When triclinic AlSO2Cl3 (#2) is calculated with r²SCAN+rVV10, the effective electron mass at 9° to the [101] direction is 3.3 m_0 and the effective mass of electrons (12° from the normal to the a–c plane) is 10 m_0.

When KTP-type KGa(PO4)F is calculated with r2SCAN meta-GGA, the electron effective mass m_e* along the c direction is 0.48 m_0, the m_e* along a is 0.49 m_0 and the electron effective mass m_e* along the b direction is 0.52 m_0.

We ran r2SCAN meta-GGA on rhombohedral K2GeTeO6 (#146) and found that its in-plane electron effective mass m*_ab is 0.44 m_0 and its electron effective mass m_e* along the c direction is 0.86 m_0.

We ran r²SCAN+U+rVV10 on monoclinic NaTiI4 (#10) and found that its electron effective mass m_e* along the b direction is 6.8 m_0, its effective electron mass at 10° to the [101] direction is 9.8 m_0 and its effective electron mass at 16° to the [10−1] direction is 19 m_0.

We ran r²SCAN+rVV10 on tetragonal Li2ZnAt4 (#121) and found that its in-plane electron effective mass m*_ab is 0.25 m_0 and its electron effective mass m_e* along the c direction is 0.33 m_0.

When RuPSe (P21/c) is calculated with r2SCAN meta-GGA, the m_n* at 23° to the bc-plane normal is 0.60 m_0, the effective mass m_n* for electrons 23° away from the c axis is 2.6 m_0 and the electron effective mass m_e* along the b direction is 3.6 m_0.

As measured, Si (Fd-3m) has an electron mass of 0.26 mₑ (a conductivity mass). As measured, Si (phase not stated) has an electron mass of 0.19 m_e (smallest effective mass). We ran r2SCAN meta-GGA on orthorhombic Si (#55) and found that its electron effective mass m_e* along the c direction is 0.13 m_0, its m_e* along a is 1.4 m_0 and its electron effective mass m_e* along the b direction is 3.0 m_0.

We ran r²SCAN+rVV10 on monoclinic Cs2Li2NpTe4 (#12) and found that its electron effective mass m_e* along the b direction is 3.3 m_0, its m_n* at 6° to the bc-plane normal is 5.9 m_0 and its effective mass m_n* for electrons 6° away from the c axis is 20 m_0.

When monoclinic Tl2Hg3S4 (#15) is calculated with r²SCAN+rVV10, the effective mass of electrons in the [101] direction is 0.30 m_0, the effective electron mass at 8° to the [10−1] direction is 0.37 m_0 and the electron effective mass m_e* along the b direction is 0.43 m_0.

When rhombohedral HgThCl6 (#148) is calculated with r²SCAN+rVV10, the in-plane electron effective mass m*_ab is 1.8 m_0 and the electron effective mass m_e* along the c direction is 1.1 m_0.

We ran r²SCAN+rVV10 on orthorhombic KBa2USe5 (#71) and found that its m_e* along a is 3.8 m_0, its electron effective mass m_e* along the c direction is 6.0 m_0 and its electron effective mass m_e* along the b direction is 11 m_0.

We ran r²SCAN+U on triclinic V4O7F5 (#1) and found that its m_n* at 10° to the bc-plane normal is 6.7 m_0, its effective mass of electrons (30° from the normal to the a–c plane) is 10 m_0 and its effective mass of electrons in the [011] direction is 29 m_0.

We ran r²SCAN+rVV10 on monoclinic CsNbCl6 (#15) and found that its electron effective mass m_e* along the b direction is 4.4 m_0, its effective mass m_n* for electrons 3° away from the c axis is 5.1 m_0 and its m_n* at 3° to the bc-plane normal is 7.0 m_0.

When monoclinic Sc(SO4)(OH) (#15) is calculated with r2SCAN meta-GGA, the electron effective mass m_e* along the b direction is 1.9 m_0, the m_n* at 11° to the bc-plane normal is 2.3 m_0 and the effective mass m_n* for electrons 11° away from the c axis is 4.6 m_0.

We ran r²SCAN+rVV10 on triclinic C14H15NO5 (#1) and found that its effective mass of electrons at an angle of 2° to the crystallographic b axis is 1.9 m_0 and its electron effective mass m_e* at 7° from a is 20 m_0.

We ran r²SCAN+rVV10 on triclinic C6H14MgN8O14 (#2) and found that its electron effective mass m_e* at 10° from a is 2.9 m_0, its effective mass of electrons (14° from the normal to the a–c plane) is 6.7 m_0 and its effective mass m_n* for electrons 21° away from the c axis is 13 m_0.

We ran r²SCAN+rVV10 on RbPaSe2Cl (P21/m) and found that its electron effective mass m_e* along the b direction is 7.3 m_0 and its electron effective mass m_e* along the c direction is 46 m_0.

We ran r²SCAN+U on tetragonal Tl2MgCrF6 (#139) and found that its in-plane electron effective mass m*_ab is 0.82 m_0 and its electron effective mass m_e* along the c direction is 0.36 m_0.

We ran r²SCAN+U on Mo(PO4)F (C2/m) and found that its electron effective mass m_e* along the b direction is 1.3 m_0 and its m_e* along a is 3.8 m_0.

We ran r²SCAN+rVV10 on monoclinic C6H16CdN2O11 (#15) and found that its electron effective mass m_e* along the b direction is 4.3 m_0 and its m_e* along a is 8.4 m_0.

When rhombohedral CaIn2As2O7 (#155) is calculated with r2SCAN meta-GGA, the in-plane electron effective mass m*_ab is 1.0 m_0 and the electron effective mass m_e* along the c direction is 1.0 m_0.

When tetragonal NaTlCdF6 (#102) is calculated with r2SCAN meta-GGA, the in-plane electron effective mass m*_ab is 0.60 m_0 and the electron effective mass m_e* along the c direction is 0.56 m_0.

We ran r²SCAN+U on tetragonal Ba2TaVO6 (#139) and found that its in-plane electron effective mass m*_ab is 0.48 m_0.

We ran r²SCAN+U on triclinic Ag6MgMo10O33 (#1) and found that its effective mass m_n* for electrons 15° away from the c axis is 12 m_0, its m_n* at 14° to the bc-plane normal is 20 m_0 and its effective mass of electrons (10° from the normal to the a–c plane) is 44 m_0.